Computed values

| compound | symmetry | case | theory | remark | calculated band gap Eg [eV] | experiment |
|---|---|---|---|---|---|---|
| Ni4In3Sn3 | P3m1 | - | DFT (LDA) | - | 0.00 | - |
| NaAlSiSe₄ | I4̄ | in the AgAlSiSe₄ lattice | DSH+SOC | - | 4.16 | - |
| Heusler NbCo₂Al | - | 4 GPa | GAM | - | 0.00 | - |
| Cd₅Be₂S₆Se | R3m | - | DFT-PBEsol | - | 1.30 | - |
| BaAg₂Ga | R3̄m | - | hybrid DFT (HSE06) | - | 0.00 | - |
| Mn₂FePtNi₂ | P4mm | - | DFT (r2SCAN) | - | 0.00 | - |
| C10H10Cl6IN2P | C2/m | - | HSE06+D3(BJ) | - | 3.17 | - |
| LaSb₂O₄Cl | P4/mmm | - | N12 | - | 0.81 | - |
| scheelite-type lutetium orthovanadate | - | [110] axis strained by +3%, remaining dimensions unchanged | hybrid DFT (HSE06) | - | 4.03 | unstrained LuVO4 (I41/amd): band gap 3.87 eV (luminescence excitation spectra) |
| NbF4 | I4/mmm | - | r2SCAN+rVV10 | - | 0.00 | - |
| MgTlO6Br | P-31m | - | DFT (r2SCAN) | - | 0.00 | - |
| krypton | P6₃/mmc | - | r2SCAN+rVV10 | - | 7.98 | Kr (solid): band gap 11.6 eV (between occupied and unoccupied single-particle bands) |
| In₄NP₂As | Pmm2 | - | hybrid DFT (HSE06) | - | 0.00 | - |
| CuAlTe2 | Pmn21 | - | hybrid DFT (HSE06) | - | 0.97 | CuAlTe2 (I-42d): band gap 2.06 eV |
| CaMnCl6 | R-3 | - | DFT (r2SCAN) | - | 1.41 | - |
| Cd₂In₂O₅ | R3m | - | hybrid DFT (HSE06) | - | 1.60 | - |
| Au₈InSn₂ | C2/m | under biaxial strain of -2.25% in the (001) plane, other dimensions fixed | DFT (r2SCAN) | - | 0.00 | - |
| Ca2Lu2O5 | P4/mmm | - | hybrid DFT (HSE06) | - | 3.13 | - |
| Si₃Ge₅O₁₆ | P1 | - | hybrid DFT (HSE06) | - | 5.91 | - |
| antiperovskite Ba3SnO | Pm-3m | +1.2% biaxial strain in the (110) plane | PBE0-1/3 | doubtful: the k-mesh, or the interpolation on it, may be too coarse | 0.64 | - |
| PbCu₃O₄ | Pc | - | hybrid DFT (HSE06) | - | 0.00 | - |
| rhenium trioxide | P6/mmm | in the WO₃ lattice | hybrid DFT (HSE06) | - | 0.00 | unstrained ReO3 (phase not stated): band gap 0 eV (metallic, no gap) |
| Cs₂InI₅ | P4/mmm | - | DFT (LDA) | - | 0.34 | - |
| Ag₅NO₄Se | P4/nmm | - | hybrid DFT (HSE06) | - | 1.06 | - |